K3Nb3Si2O13 (P-62m): calculated and measured properties

### Volume
| source | value | notes |
|---|---|---|
| r²SCAN+rVV10 | 13.18 Å³/atom | calculated |
| lab | 13.53 Å³/atom | diffraction |